[LDA] Ti2CO in R-3m: computed band gap = 0.00 eV
[PBE] YScAl4N6 in Cm: electron effective mass = 0.42 electron masses
[PBEsol] MoNbN2 in P3m1: density of states within about 0.4 eV of the Fermi level = 0.334 states/eV per atom
[PBE] epsilon-FeSi in P213, neutral H interstitial, 32-atom cell: largest shift of a host atom = 0.083 Å
[PBEsol] AlSrGeH in P3m1: lattice constant a = 4.232 Å, lattice constant c = 4.840 Å, density = 4.164 g/cm³, mean distance to the nearest neighbour = 2.122 Å, shortest distance between two atoms = 1.756 Å; vs measured: a = 4.242 Å (295 K, powder X-ray diffraction)
[HSE06] Bi4Sb2STe8 in C2/m, sheet, 1 layer: electron affinity = 4.37 eV
[LDA] GeSb2Se2Te2 in R3m: computed band gap = 0.25 eV
[PBE] wurtzite AlAs in P63mc, (11-20) surface, 6.0 Å film: ionization energy = 5.34 eV; vs measured: AlAs (F-43m): ionisation energy = 6 eV
[HSE06@PBE] MgBrI in P3m1, sheet, 2-layer slab (remark: doubtful): ionization energy = 6.78 eV
[PBEsol] VGeO4(010) surface in Cmmm, slab thickness = 9.7 Å: surface energy = 0.66 J/m²
[vdW-DF-C09] Pd2KO3 in R-3m, neutral K vacancy, 24-atom supercell (remark: doubtful: the moment doesn't fit the electron count, so bands are partly filled on this k-mesh): net spin moment of the cell = 0.500 μB, largest spin moment on one atom = 0.072 μB
[PBEsol] NbTa2C3(001) surface in Immm, slab thickness = 9.5 Å: work function = 4.22 eV
[MS2] AlCsO2 in Fd-3m, Zn incorporated on the Al sublattice, sublattice concentration 1/8: net spin moment of the cell = 1 μB, largest spin moment on one atom = 0.125 μB
[r²SCAN] Hf3La2CN4 in R-3m: density of states within about 0.4 eV of the Fermi level = 0.211 states/eV per atom
[r²SCAN] ordered Ga0.4Al0.6P0.2Sb0.8(11-20) surface in R3m, slab thickness = 8.5 Å: surface energy = 0.58 J/m²
[vdW-DF2] Pt3TeSe5 in P3m1, neutral Pt vacancy (site 2 of 3), 36-atom supercell, elemental reference states (remark: doubtful: it includes the strain energy of another functional's geometry): formation energy = 0.80 eV
[LDA] AlIn2P3(100) surface in I-4m2, slab thickness = 4.1 Å: electron affinity = 3.97 eV
[PBEsol] InGaAsBi in R3m, (11-20) surface, 8.8 Å film: mean distance to the nearest neighbour = 2.561 Å, distance between the film's outermost nuclei = 7.443 Å, shortest distance between two atoms = 2.424 Å
[LDA] ordered Sb2Se1.5S1.5 in P2/m: highest zone-centre vibration of the computed cell = 261.0 cm⁻¹
[LDA] FeTi2Hf(110) surface in P4/mmm, slab thickness = 8.4 Å (remark: doubtful): work function = 4.31 eV
[PBE] Al5ScN6 in P31m: volume = 11.2 Å³ per atom
[r²SCAN] MoTi3N2(010) surface in Imm2, slab thickness = 8.3 Å: mean distance to the nearest neighbour = 2.021 Å, distance between the film's outermost nuclei = 6.493 Å, shortest distance between two atoms = 1.958 Å
[LDA] ordered Zr0.5Ti0.5Si2(010) surface in Amm2, slab thickness = 5.4 Å: density of states within about 0.2 eV of the Fermi level = 0.803 states/eV per atom
[r²SCAN] ordered Sn0.2Si0.8C in P3m1, Bi incorporated on the Sn sublattice, sublattice concentration 1/4: lattice constant a = 3.176 Å, lattice constant c = 13.24 Å, mean distance from the doped site to its 4 nearest neighbours = 2.241 Å, change in volume per atom = 1.307 %
[r²SCAN] rock-salt ScS in Fm-3m: formation energy = -2.11 eV per atom; vs measured: formation enthalpy = -413 kJ/mol (NaCl type, 298 K)
[HSE06@PBE] ordered InTe0.5Se0.5 in P3m1, sheet, 3-layer slab: computed band gap = 1.16 eV
[r²SCAN] SnSiGe2 in P-4m2, C substituting for Ge, 1 in 16: computed gap between filled and empty levels = 0.073 eV
[PBE+D3] Ga4In2SeS5, neutral Ga vacancy (site 3 of 4) in a sheet, 36-atom supercell, elemental reference states (remark: doubtful: it includes the strain energy of another functional's geometry): formation energy = 2.64 eV
[vdW-DF-C09] AlWN2(11-20) surface in P3m1, slab thickness = 6.0 Å (remark: doubtful: it includes the strain energy of another functional's geometry): surface energy = 1.80 J/m²
[LDA] Ni2CaSi2(100) surface in I4/mmm, slab thickness = 8.0 Å (remark: doubtful: it includes the strain energy of another functional's geometry): surface energy = 1.67 J/m²
[LDA] 4H-CdI2, sheet, layer number N = 1: electron affinity = 4.04 eV
[r2SCAN+D3(BJ)] ordered Sn0.5Ge0.5 in P-3m1, P incorporated on the Ge sublattice (next to 1 Ge and 3 Sn), dopant: P, 25%: density of states within about 0.4 eV of the Fermi level = 0.180 states/eV per atom